Calculated properties

According to Tersoff (force field), 2H-Si$_{0.5}$Ge$_{0.5}$ ((0001)-plane biaxial strain: +3%) (remark: without LO-TO splitting) has a highest Γ-point phonon frequency of 432 cm-1. In experiments on Si0.5Ge0.5 (diamond-type random alloy, Fd-3m), the highest zone-centre phonon is 490 cm⁻¹ (film, 300 K, Raman scattering).
At the PET-OMAD-S (machine-learned potential) level, Mo$_{2}$Nb (No. 164) ((0001)-plane biaxial strain: +2.4%) (remark: without LO-TO splitting) shows a highest Γ-point phonon frequency of 215 cm-1.
At the PET-OMat-S (machine-learned potential) level, Fe2AsCl (P-6m2) (remark: without LO-TO splitting) shows a highest Γ-point phonon frequency of 248 cm-1.
According to MACE-MPA-0 (machine-learned potential), LiO (No. 131) (remark: without LO-TO splitting) has a highest Γ-point phonon frequency of 620 cm-1. Experiment gives LiO (P63/mmc) a highest zone-centre phonon of 790 cm⁻¹ (powder, Raman).
At the GFN1-xTB (tight binding) level, BN (Fmm2) (-3% uniaxial strain along [010]) (remark: without LO-TO splitting) shows a highest Γ-point phonon frequency of 1255 cm-1. As measured, unstrained BN (hexagonal, AA' stacking, P63/mmc) has a highest zone-centre phonon of 1366 cm⁻¹ (Raman spectroscopy).
At the DFT (r2SCAN) level, CsNaSe (No. 216) (remark: without LO-TO splitting) shows a highest Γ-point phonon frequency of 111 cm-1.
At the DFT (PBEsol) level, ordered Sc$_{0.5}$In$_{0.5}$N (No. 166) (remark: without LO-TO splitting) shows a highest Γ-point phonon frequency of 580 cm-1.
At the DFT (r2SCAN) level, Na$_{3}$PS$_{2}$Se$_{2}$ (No. 42) (remark: without LO-TO splitting) shows a highest Γ-point phonon frequency of 545 cm-1.
According to MACE-MPA-0+D3(BJ) (machine-learned potential), ordered Hf$_{0.25}$Zr$_{0.25}$Ti$_{0.5}$S$_{2}$ (No. 25) (remark: without LO-TO splitting) has a highest Γ-point phonon frequency of 368 cm-1.
At the CHGNet 0.3.0 (machine-learned potential) level, wurtzite AlAs (+0.75% uniaxial deformation along [1$\bar{1}$00]) (remark: without LO-TO splitting) shows a highest Γ-point phonon frequency of 221 cm-1. As measured, unstrained AlAs (zinc blende, F-43m) has a highest zone-centre phonon of 363 cm⁻¹ (Raman).
According to DFT (PBEsol), AlMo$_{2}$Ru (No. 225) (remark: without LO-TO splitting) has a highest Γ-point phonon frequency of 319 cm-1.
According to DFT (LDA), cubic K$_{3}$Sb (No. 225) (remark: without LO-TO splitting) has a highest Γ-point phonon frequency of 122 cm-1.